Simulation summary

| Crystal | Symmetry | Case | Method | Remark | Result | measured |
|---|---|---|---|---|---|---|
| CdZnS2 | P-4m2 | +1.2% biaxial strain in the (001) plane | Stillinger-Weber (force field) | without LO-TO splitting | maximum zone-center phonon frequency (no LO-TO splitting) 443 cm-1 | - |
| L10 PtZn | P4/mmm, tetragonal | - | r2SCAN meta-GGA | - | Debye characteristic temperature from elastic data 299.9 K | - |
| hexagonal tungsten carbide | - | +1% biaxial strain in the (0001) plane | DFT (PBEsol) | - | unit cell dimension a 2.927 angstrom; cell length c 2.818 angstrom; calculated density 15.55 g/cm³; average nearest-neighbor distance 2.200 angstrom; minimum first-shell coordination distance d_min of C 2.200 angstrom; maximum first-shell C–neighbour separation r_max 2.200 angstrom | unstrained WC (P-6m2): density 15.7 g/cm³ (pore-free); unstrained WC (hexagonal, P-6m2): a = 2.91, c = 2.84 Å |
| Li4MgZn3As4 | P-43m, cubic | - | DFT (PBEsol) | - | electron effective mass m* 0.07 m0 | - |
| GaAlBAs3 | P3m1 | +1% biaxial strain in the (11-20) plane | PET-OMat-S (machine-learned potential) | - | V/N 20.7 Å³ per atom | - |
| ordered K0.5Na0.5 | Pm-3m, cubic | - | PET-OMAD-S (machine-learned potential) | - | ω_max(Γ) of the simulation cell 99.35 cm-1; mixing enthalpy (reference states: Na and K, both in space group Im-3m) 21.21 meV atom⁻¹ | - |
| AlBN2 | P-4m2 | - | DFT (PBE) | doubtful | mh* (harmonic average over directions) 0.907 m0 | - |
| zinc-blende boron arsenide | - | +3% biaxial strain in the (001) plane, other dimensions held | PBE0@PBE | - | theoretical minimum direct band gap 4.362 eV | unstrained BAs (F-43m): smallest direct gap 4.12 eV (298 K, ellipsometry) |
| B2NP | P-4m2 | -1% biaxial strain in the (001) plane | MS2 | - | theoretical minimum direct band gap 1.708 eV | - |
| BN | F-43m | - | DFT-LDA | - | V/N 5.7 Å³ per atom | volume 5.91 Å³/atom (diffraction) |
| B3PAsSb | Imm2, orthorhombic | - | PET-OMAD-S (machine-learned potential) | - | Hill-averaged shear modulus GH 95.69 GPa; Hill-averaged Young's modulus 230.8 GPa; polycrystalline Poisson's ratio ν (Hill average) 0.206; empirically predicted hardness HV 14.45 GPa; longitudinal sound speed in the polycrystalline material 7.131 km s⁻¹; S-wave velocity of the polycrystalline material 4.338 km s⁻¹ | - |
| GeSi3 | P-4m2 | +3.6% biaxial strain in the (110) plane | MS2 | - | V/N 21.6 Å³ per atom | - |
| ordered Hg0.5Mg0.5S | R3m, rhombohedral | - | DFT (PBEsol) | doubtful | static dielectric constant κ 12.4 | - |
| ordered Mg0.5Zn0.5Se | P3m1, trigonal | -0.5% biaxial strain in the (0001) plane | DFT (PBEsol) | - | longitudinal sound speed in the polycrystalline material 4.377 km s⁻¹; S-wave velocity of the polycrystalline material 2.105 km s⁻¹; Debye characteristic temperature from elastic data 244.1 K | - |
| CsCl-type cesium iodide | Pm-3m, cubic | - | GW (G₀W₀@PBE) | - | theoretical energy band gap 5.77 eV | band gap 6.4 eV (B2 (CsCl type), at zero pressure) |
| ZrLi | Pm-3m, cubic | - | RPBE | - | V/N 19.6 Å³ per atom | - |